Simulation summary

tetragonal barium calcium tungsten oxide (Ba2CaWO6) (I4/m) by r2SCAN meta-GGA -> calculated maximum gap around the Fermi energy 3.321 eV, calculated E_LUMO − E_HOMO 3.321 eV; vs experiment: band gap = 3.6 eV (powder, diffuse reflectance)
MnGeO3 ilmenite by HSE06 hybrid DFT -> calculated maximum gap around the Fermi energy 3.408 eV, calculated E_LUMO − E_HOMO 3.408 eV, highest spin moment of any atom 4.554 μB; vs experiment: ordered moment = 4.6 μB (for Mn, 4.2 K, time-of-flight neutron powder diffraction)
CuPt-ordered GaP0.5As0.5, neutral P-site vacancy, 28-atom cell by DFT (PBE) (remark: doubtful: the moment doesn't fit the electron count, so bands are partly filled on this k-mesh) -> calculated maximum gap around the Fermi energy 0.578 eV, calculated E_LUMO − E_HOMO 0.000 eV; vs experiment: undoped GaP0.5As0.5 (alloy, F-43m): band gap = 2.05 eV
In3GaSe2S2 (P3m1), neutral S vacancy (next to 3 In), 32-atom cell by HSE06@PBE -> calculated maximum gap around the Fermi energy 0.925 eV, calculated E_LUMO − E_HOMO 0.925 eV
NaCl-type LiH, neutral H-site vacancy, 54-atom cell by HSE06 hybrid DFT -> calculated maximum gap around the Fermi energy 2.155 eV, calculated E_LUMO − E_HOMO 1.350 eV, net spin magnetic moment per cell 1 μB, highest spin moment of any atom 0.015 μB
coesite (SiO2), Ag dopant on a Si site (site 1 of 2), 1 in 8 by B3LYP -> calculated maximum gap around the Fermi energy 4.598 eV, calculated E_LUMO − E_HOMO 2.126 eV, net spin magnetic moment per cell 1 μB, highest spin moment of any atom 0.452 μB; vs experiment: undoped SiO2 (quartz, P3121): band gap = 9.0 eV (approximate)
rhombohedral ordered AlP0.25As0.75 (R3m), Se dopant on a P site, 1 in 4 by SCAN -> calculated maximum gap around the Fermi energy 1.303 eV, calculated E_LUMO − E_HOMO 0.000 eV
rhombohedral Ga5NP4 (R3m) by HSE06 hybrid DFT -> calculated maximum gap around the Fermi energy 0.235 eV, calculated E_LUMO − E_HOMO 0.235 eV
SiGe (Pmma), Ga substituting for Ge (next to 2 Ge and 2 Si), 1 in 16 by r2SCAN meta-GGA -> calculated maximum gap around the Fermi energy 0.468 eV, calculated E_LUMO − E_HOMO 0.000 eV; vs experiment: Si0.5Ge0.5 (alloy, amorphous): optical gap = 1.45 eV (film, hydrogenated a-Si,Ge:H, about 50 at.% Ge, glow discharge, Tauc plot)
2H-WS2 (P63/mmc), neutral S-on-W antisite, 24-atom cell by GFN1-xTB (tight binding) (remark: doubtful: it relaxed to a cell whose proportions differ from the given one's by over 8%) -> calculated maximum gap around the Fermi energy 0.573 eV, calculated E_LUMO − E_HOMO 0.288 eV; vs experiment: undoped WS2 (P63/mmc): band gap = 1.4 eV (indirect, bulk)
wurtzite InN (P63mc), neutral N vacancy, 36-atom cell by DFT (PBEsol) -> calculated maximum gap around the Fermi energy 0.832 eV, calculated E_LUMO − E_HOMO 0.000 eV; vs experiment: undoped InN (P63mc): band gap = 0.7 eV (300 K, direct)
rhombohedral GaAlSbAs (R3m) by DFT (PBEsol) -> calculated maximum gap around the Fermi energy 0.384 eV, calculated E_LUMO − E_HOMO 0.384 eV
KO3Cl phase II by r2SCAN meta-GGA -> calculated maximum gap around the Fermi energy 5.541 eV, calculated E_LUMO − E_HOMO 5.541 eV; vs experiment: KO3Cl (P21/m): band gap = 8.0 eV (reflection and photoemission yield spectra)
orthorhombic ZnSiN2 (Pna21) by HSE03 -> calculated maximum gap around the Fermi energy 4.407 eV, calculated E_LUMO − E_HOMO 4.407 eV
trigonal HfSSe (P-3m1), Zr dopant on a Hf site (next to 6 Se), 1 in 8 by HSE03 -> calculated maximum gap around the Fermi energy 0.611 eV, calculated E_LUMO − E_HOMO 0.611 eV
rhombohedral PbCdSSe (R3m), In dopant on a Pb site, 1 in 7 by DFT (PBE) -> calculated maximum gap around the Fermi energy 0.429 eV, calculated E_LUMO − E_HOMO 0.000 eV